Within r2SCAN+rVV10, GeTe (space group P213) is found to have a shear modulus of 27 GPa and a Young's modulus of 59 GPa. Experiment gives GeTe (R3m) a shear modulus of 20 GPa (resonant ultrasound spectroscopy at room temperature) and a Young's modulus of 50.9 GPa (resonant ultrasound spectroscopy at room temperature).
Within r2SCAN+U, YCu<sub>2</sub>O<sub>4</sub> (space group #15) is found to have a volume of 10.9 Å³ per atom.